Compound, Symmetry, Case, Theory, Calculated lowest direct bandgap [eV], observed
Nb1 O4 Sc1, P-4m2, on the lattice of YNbO4, GW (G0W0 from PBE), 3.040, "unstrained Nb1 O4 Sc1 (monoclinic wolframite-type, P2/c): band gap 4.8 eV (powder, UV-vis diffuse reflectance)"